formula & space group & case & functional & remark & result & experimental value \\
\hline
CsAu & P213, no. 198 & - & r²SCAN & - & volume per atom 40.8 Å³/atom & CsAu (Pm-3m): volume 38.71 Å³/atom (diffraction) \\
V2B2O5 & P21/c, no. 14 & - & r2SCAN+U & - & volume per atom 10.1 Å³/atom & - \\
NiGaSbS4 & R-3m, no. 166 & - & r2SCAN+rVV10 & - & ρ_calc 4.42 g/cm³; decomposition energy (negative if stable) 53 meV/atom; cohesive energy Ec 3.80 eV atom⁻¹ & - \\
Zr3N & Pnma & - & r²SCAN & - & total magnetic moment per atom 0.00 μB per atom & - \\
Sr3GaO2 & Cmcm, no. 63 & - & r²SCAN & - & formation energy per atom -1.99 eV atom⁻¹ & - \\
Fe3CoB3 & I41/amd & - & r²SCAN & - & volume per atom 8.6 Å³/atom & - \\
NiPd4 & P-3m1, no. 164 & - & r²SCAN & - & total magnetic moment per atom 0.46 μB per atom & - \\
Y12FeCo4Pb & Immm, no. 71 & double counting: fixed, bands: r2scan, kelvin: 600 & r2SCAN+DMFT at 600 K with a fixed double counting, paramagnetic & - & energy gap from paramagnetic DMFT 0.0 eV; DFT+DMFT mass enhancement factor 1.13; Sommerfeld coefficient γ per formula unit from DMFT 16.2 mJ/(mol K²); largest dynamically screened local magnetic moment along a single axis in the paramagnetic phase (DMFT) 0.51 μ_B; largest equal-time local moment ⟨m_z²⟩^(1/2) from dynamical mean-field theory (DMFT) 1.83 μ_B & - \\
Pd9Pb & Cmmm, no. 65 & compare: mixture & RPBE against the same mixture relaxed again & - & RPBE formation energy with respect to the mixture of competing phases 16 meV/atom & - \\
InSbSiSe5 & P-1, no. 2 & - & r2SCAN+rVV10 & - & ρ_calc 5.01 g/cm³; decomposition energy (negative if stable) 12 meV/atom; cohesive energy Ec 3.46 eV atom⁻¹ & - \\
Cu5Se3 & P21212, no. 18 & - & r2SCAN+rVV10 & - & volume per atom 16.6 Å³/atom & - \\
WFe2Be & Fm-3m, no. 225 & double counting: fixed, bands: r2scan, kelvin: 600 & r2SCAN+DMFT at 600 K with a fixed double counting & - & DMFT magnetic-ion character of the band-edge states (lesser of the two edge values, 0 if there is no gap or a broad band defines it) 0.00 % & - \\
GaCrGeS5 & P1, no. 1 & - & r2SCAN+rVV10 & - & formation energy per atom -0.72 eV atom⁻¹ & - \\
CaGeO2(O2) & P21/c, no. 14 & - & r2SCAN+rVV10 & - & total magnetic moment per atom 0.00 μB per atom & - \\
Cr2S3 & R-3c & - & HSE & - & calculated bandgap 1.47 eV & Cr2S3 (phase not stated): band gap 0.9 eV (n-type) \\
RuS6 & P21/c, no. 14 & - & optB86b-vdW & - & ρ_calc 3.33 g/cm³; decomposition energy (negative if stable) 176 meV/atom; total DOS at the Fermi energy 0.16 per eV per atom & - \\
Tl2Se2O7 & P1, no. 1 & - & r²SCAN & - & bulk modulus K 18 GPa & - \\
Ba2AgC & P-1, no. 2 & - & r²SCAN & - & total magnetic moment per atom 0.00 μB per atom & - \\
MgB4O6F2 & P41212, no. 92 & - & r2SCAN+rVV10 & - & calculated bandgap 7.15 eV & - \\
YSbSe4 & Pc, no. 7 & - & HSE06+D3 & - & volume per atom 24.6 Å³/atom & - \\
CoFe3Sc3SnO12 & P63mc, no. 186 & - & r2SCAN+U & the magnetic order is undecided & total magnetic moment per atom 0.00 μB per atom & - \\
TiSnO2 & R-3m, no. 166 & - & r2SCAN+U+rVV10 & - & volume per atom 14.6 Å³/atom & - \\
AgNbO4 & P-1 & - & r²SCAN & - & calculated minimum vertical gap between the valence and conduction bands 0.81 eV & - \\
Ag2BiIO6 & R3, no. 146 & - & r2SCAN+rVV10 & - & shear elastic modulus 12 GPa; Young's modulus E 33 GPa & - \\